compound	symmetry	functional	remark	calculated energy band gap [eV]	measured
As1 Se2 Tl1	P21, monoclinic	r²SCAN	-	1.27	-
Cl4 Rb2 Sr1	I-42d, tetragonal	r²SCAN	-	5.68	-
Na3TlI4	I4/mmm	r2SCAN+rVV10	-	2.71	-
α-gallium oxide hydroxide	Pnma, orthorhombic	HSE	-	5.46	GaO(OH) (Pnma): band gap = 4.9 eV (nanostructure, UV-vis absorption)
ZnSc2Ga2O7	R3m	r²SCAN	-	3.04	-
Cu1 S4 Sc1 Zn2	P3m1, trigonal	r²SCAN	-	1.24	-
Ba2 O6 Te1 Zn1	Fm-3m, cubic	HSE	-	2.62	Ba2 O6 Te1 Zn1 (12-layer polytype, R-3m): band gap = 3.52 eV (powder, UV-visible absorption)
ilmenite-type magnesium metastannate	-	HSE	-	4.51	MgSnO3 (phase not stated): optical gap = 3.38 eV (film, direct allowed, spray-deposited from 1:1 Mg:Sn solution, annealed at 500 C, Tauc plot)
Ga2 S5 Zn2	P-4, tetragonal	HSE	-	3.35	-
lead(II) zirconate	Ima2, orthorhombic	HSE	-	3.88	-
ReRh2Ir	Cmcm	r²SCAN	-	0.00	-
Hg1 O2 Rb2	I4/mmm, tetragonal	HSE	-	3.52	-
Mg1 Mo1 O3	C2/m, monoclinic	HSE06 with spin-orbit coupling	-	1.56	-
Au6In3Pb	P-3m1	r²SCAN	-	0.00	-
Cd1 O6 Sb2	P-31c, trigonal	r2SCAN+rVV10	-	0.84	Cd1 O6 Sb2 (P-31m): band gap = 3.48 eV (powder, diffuse reflectance)
Dy1 Ni1 Si1	Pnma, orthorhombic	r²SCAN	4f levels left out	0.00	-
In3 Se4 Ta1	I-43m, cubic	r2SCAN+rVV10	-	1.86	-
Cs2 Se2 Si1 Te1	C2/m, monoclinic	HSE	-	2.27	-
Cs1 La1 Pt4	R-3m, rhombohedral	r2SCAN+rVV10	-	0.00	-
ordered Mg0.2Cd0.8Cl2	R-3m, rhombohedral	DD-r2SCANH with spin-orbit coupling	-	6.71	-
Sr3PO4N	P63mc	r²SCAN	-	3.56	-
In2 Pt3	P63/mmc, hexagonal	GGA-PBE	-	0.00	band gap = 0 eV (a metal, no gap)
Bi2P4O13	C2/c	G0W0 with spin-orbit coupling	-	6.53	-
Cl2 F1 Nb1 O1	Cmc21, orthorhombic	HSE	-	2.81	-